Computed values

KNbF6 in Fm-3m was studied in DFT-PBE, where its D_calc equals 2.08 g/cc, its energy above the convex hull of competing phases equals -65 meV atom⁻¹ and its cohesion energy equals 5.04 eV per atom.
tetragonal HBO2 in P41 was studied in DFT-r2SCAN, where its E_f equals -1.92 eV per atom. In experiments on HBO2 (III, orthorhombic, Pnma), the formation enthalpy is -188.5 kcal/mol (single crystal, 298 K, solution calorimetry).
Within PBEsol, harmonic, rhombohedral Na3Mg2Cd4P5 in R-3m is found to have a lowest Γ-point optical phonon frequency (PBEsol, negative if imaginary) of 29 1/cm, a highest Γ-point phonon frequency without LO-TO splitting (PBEsol) of 372 1/cm, a PBEsol-calculated frequency of the lowest-lying cell-doubling phonon (negative for an unstable mode) of 17 1/cm, a most negative phonon frequency (PBEsol, 0 if no imaginary modes) of 0 1/cm, a maximum phonon frequency (PBEsol) of 372 1/cm and a ⟨ωph⟩ from PBEsol of 166 1/cm.
Within DFT-r2SCAN, NiAs2O4 in P42/mbc is found to have a total magnetic moment per atom of 0.00 Bohr magnetons per atom.
rhombohedral Ba3Ir2O9 in R-3m was studied in DFT-r2SCAN, where its largest atom-resolved magnetic moment equals 0.92 Bohr magnetons, its magnetisation μ0M equals 0.00 T and its energy gain of the FM state over the most stable alternative spin configuration equals -139 meV per magnetic atom.
K2LiScP2 in P-4m2 was studied in r2SCANh, where its E_f equals -0.97 eV per atom.
Within optB86b-vdW, tetragonal YTi3Se in P4/nmm is found to have a mean atomic volume of 18.7 Å^3/atom.
Within DFT-HSE06, trigonal CsLuMo2O8 in P-3m1 is found to have a total magnetic moment per atom of 0.00 Bohr magnetons per atom.
Within DFT-r2SCAN, triclinic Ga6P7H3 in P1 is found to have a mean atomic volume of 18.2 Å^3/atom.
orthorhombic SiTeS in I212121 was studied in B3LYP, where its E_f equals -0.36 eV per atom.
Within DFT-HSE06, trigonal CaMg2AsP in P3m1 is found to have a theoretical bandgap of 1.99 eV.
Within DFT-r2SCAN, double perovskite Pr2FeCrO6 is found to have a modulus of rigidity (G) of 87 GPa and an elastic modulus of 225 GPa.
tetragonal Mn4NiIr3 in P4/mmm was studied in DFT-r2SCAN, where its total magnetic moment per atom equals 0.00 Bohr magnetons per atom.
Within DFT-r2SCAN, orthorhombic MnBeP in Pnma is found to have a total magnetic moment per atom of 0.00 Bohr magnetons per atom.
Within DFT-r2SCAN, trigonal LiTi2Pt3As3 in P3m1 is found to have a total magnetic moment per atom of 0.00 Bohr magnetons per atom.
Within DFT-PBE, tetragonal CeSc2In in P4/mmm is found to have a mean atomic volume of 25.1 Å^3/atom.
tetragonal FeMo2O4 in I41/amd was studied in r2SCAN+U, where its largest atom-resolved magnetic moment equals 3.37 Bohr magnetons, its magnetisation μ0M equals 0.00 T and its energy gain of the FM state over the most stable alternative spin configuration equals -167.5 meV per magnetic atom.
Within DFT-r2SCAN, orthorhombic ScNi4B2 in Cmmm is found to have a D_calc of 7.03 g/cc, an energy above the convex hull of competing phases of 34 meV atom⁻¹, a cohesion energy of 5.48 eV per atom and a DOS at EF of 0.47 per eV per atom.
Within r2SCAN+rVV10, tetragonal CsTl3Te4 in I422 is found to have a modulus of rigidity (G) of 12 GPa and an elastic modulus of 31 GPa.
elpasolite Cs2AgSbCl6 was studied in DFT-HSE06, where its E_f equals -1.39 eV per atom.
Within DFT-r2SCAN, Li2SiTeO6 in P-31c is found to have a total magnetic moment per atom of 0.00 Bohr magnetons per atom.
tetragonal Na(ClO4)He4 in P-42m was studied in PBE0, where its theoretical minimum direct energy gap equals 8.80 eV, its D_calc equals 0.98 g/cc and its energy above the convex hull of competing phases equals 87 meV atom⁻¹.
Within DFT-PBE, monoclinic CuGaF6 in P21/c is found to have a theoretical bandgap of 0.94 eV.
Within r2SCAN fit to orders, orthorhombic LiCuMnS2 in Fdd2 (transition: Néel) is found to have a Weiss constant from a fit to ordered spin states of -543 K, a magnon bandwidth from energy mapping of 54 meV and a magnon speed from a fit to the energies of magnetic configurations of 21.3 km/s.
Within DFT-r2SCAN, rhombohedral U3P3S in R3c is found to have a mean atomic volume of 20.8 Å^3/atom.
cubic Nb3Ni in Pm-3n was studied in DFT-r2SCAN, where its D_calc equals 8.60 g/cc, its energy above the convex hull of competing phases equals 59 meV atom⁻¹, its cohesion energy equals 6.05 eV per atom and its DOS at EF equals 0.95 per eV per atom.
CsAgH2 in I-42d was studied in G0W0 with the Wannier-Mott model (from r2SCAN), where its G0W0-BSE energy of the first direct exciton equals 3.52 eV.
Within DFT-HSE06, NiFe2TiO6 in R3 is found to have a mean atomic volume of 10.1 Å^3/atom.
α-MoO3 in Pnma was studied in DFT-r2SCAN, where its mean atomic volume equals 13.0 Å^3/atom. Experimentally, it has a volume of 12.69 Å³/atom (diffraction).
KRh3O6 in P-31m was studied in DFT-r2SCAN, where its D_calc equals 4.76 g/cc, its energy above the convex hull of competing phases equals 66 meV atom⁻¹, its cohesion energy equals 4.50 eV per atom and its DOS at EF equals 0.75 per eV per atom.
tetragonal RbSn in P42/nmc was studied in DFT-r2SCAN, where its D_calc equals 3.82 g/cc and its cohesion energy equals 2.36 eV per atom.
Fr2RbHgF5 in Pmc21 was studied in DFT-r2SCAN, where its D_calc equals 6.38 g/cc and its energy above the convex hull of competing phases equals 32 meV atom⁻¹.